Calculated properties

DFT-r2SCAN run on ordered W0.5Mo0.5Te2, sheet, both in-plane lattice constants changed by +2% finished: VBM depth below vacuum = 5.1 eV
DFT-PBE run on CuGaSi (space group P4/nmm), -4.5% biaxial strain in the (001) plane finished: theoretical band gap Eg = 0.0 eV
SevenNet-0 (machine-learned potential) run on Mn2PtPd (space group Pmmm) (remark: not the ground state) finished: bulk modulus B = 169 GPa
DFT-PBE run on Sr3PBi (space group P-6m2) (remark: doubtful: the gap is so narrow that the bands may be crossed or inverted) finished: theoretical direct band gap = 0.105 eV
DFT (LDA) run on Rb2NaBiCl6 (space group P4/mmm), biaxially strained by +1% in the (001) plane finished: elastic strain energy = 1.381 meV/atom, ⟨σ∥⟩ (tension positive) = 0.712 GPa
HSE06@PBE run on LaOBiS2, sheet, both in-plane lattice constants changed by -1.6% finished: theoretical direct band gap = 1.287 eV
PET-OMat-S (machine-learned potential) run on NdAlGe (space group I41md) finished: mean atomic volume = 22 A^3/atom
GW (G0W0 from PBEsol) run on cubic BaTiO3, uniaxially strained by +4.5% along [001] finished: theoretical direct band gap = 3.190 eV [observed: unstrained BaTiO3 (Pm-3m): band gap 3.41 eV (thermal gap from high-temperature equilibrium conductivity (above 600 C), conductivity minimum vs PO2)]
AM05 run on CsO (space group Immm), under an applied pressure of 1 GPa finished: mean atomic volume = 25 A^3/atom [observed: CsO (Immm) at ambient pressure: volume 26.11 Å³/atom (diffraction)]
DFT-HSE06 run on PbTi2SnO6 (space group P4/mmm), under an applied pressure of 6 GPa finished: theoretical direct band gap = 2.253 eV
MACE-MPA-0 (machine-learned potential) run on ZnSc2TiO6 (space group R3) finished: bulk modulus B = 111 GPa
PET-OMAD-S (machine-learned potential) run on TiN, in the unit cell of GaN finished: bulk modulus B = 269 GPa [observed: unstrained TiN (cubic, Fm-3m): bulk modulus 325 GPa]
PBE0@PBE run on SnPbSi2O8 (space group Pmmm) finished: theoretical direct band gap = 2.463 eV
DFT-PBEsol run on HfNbN2 (space group P4/mmm) finished: density = 11.40 g/cm3, average nearest-neighbour interatomic distance = 2.217 Å, unit-cell parameter a = 3.136 Å, c lattice constant = 4.437 Å, ⟨dNN⟩ (Nb site, 6-fold coordination) = 2.218 Å
DFT-PBE run on ScPb2TaO6 (space group Pmm2) finished: lowest Γ-point phonon frequency excluding acoustic modes (imaginary reported as negative) = -76.73 cm^-1, one-third of the trace of the high-frequency dielectric tensor = 6.156, isotropically averaged refractive index n(λ → ∞) = 2.481 [observed: ScPb2TaO6 (perovskite): refractive index 2.471 (single crystal, at 633 nm, prism critical angle)]
DFT-PBEsol run on HfZr2TiO8 (space group P2/m), -1% biaxial strain in the (001) plane finished: mean atomic volume = 12 A^3/atom
DFT-r2SCAN run on Bi2S3, sheet finished: theoretical direct band gap = 1.729 eV
rev-vdW-DF2 run on MoCrTe4 (space group P-6m2) finished: density of electronic states g(E) within roughly 0.2 eV on either side of the Fermi level = 0.410 states/eV per atom, spin polarisation in the vicinity of the Fermi level = 67.52 %, largest local magnetic moment (spin contribution) = 2.308 Bohr magnetons
revPBE run on ZrTe2, sheet finished: theoretical band gap Eg = 0.0 eV
DFT-PBE run on SrAgOF (space group P4/nmm), at 4 GPa finished: theoretical direct band gap = 0.455 eV
HSEsol run on KZnAs (space group P63/mmc) finished: theoretical direct band gap = 1.151 eV
PBE0@PBE run on InAl2Sb3 (space group P3m1) finished: theoretical band gap Eg = 1.7 eV
DFT-PBE run on YSc3Al2N6 (space group C2), +2% biaxial strain in the (001) plane finished: me* = 0.34 m0
RPBE run on InNaO (space group P4/mmm) finished: mean atomic volume = 18 A^3/atom
DFT-PBEsol run on Co6AgNi (space group P-6m2) finished: unit-cell parameter a = 5.053 Å, c lattice constant = 4.050 Å, density = 9.645 g/cm3, average nearest-neighbour interatomic distance = 2.447 Å
DFT-HSE06 run on Sb2Te3, sheet finished: theoretical direct band gap = 1.146 eV
DFT-r2SCAN run on LaFe2Si2 (space group I4/mmm) finished: theoretical band gap Eg = 0.0 eV
DFT-PBEsol run on normal spinel MgGa2O4, under an applied pressure of 1.5 GPa finished: lowest Γ-point phonon frequency excluding acoustic modes (imaginary reported as negative) = 132.6 cm^-1, one-third of the trace of the high-frequency dielectric tensor = 3.663, isotropically averaged refractive index n(λ → ∞) = 1.914, optical birefringence (extraordinary minus ordinary) = 0.000 [observed: MgGa2O4 (spinel, Fd-3m) at ambient pressure: refractive index 2 (single crystal, at 300 nm, ellipsometry)]
r2SCAN+rVV10 run on ZrMo3N4 (space group P-6m2), P3m1 order with 6% unlike pairs finished: mean atomic volume = 10 A^3/atom
DFT-r2SCAN run on ZrVN2 (space group Pmm2) finished: mean atomic volume = 11 A^3/atom
MACE-MPA-0+D3(BJ) (machine-learned potential) run on Li2TaNbO6 (space group R3) finished: mean atomic volume = 11 A^3/atom
DFT-PBEsol run on Cr3Hf2ZrN6 (space group Amm2), under an applied pressure of 12 GPa finished: density of electronic states g(E) within roughly 0.4 eV on either side of the Fermi level = 0.338 states/eV per atom, spin polarisation in the vicinity of the Fermi level = 2.74 %, largest local magnetic moment (spin contribution) = 2.444 Bohr magnetons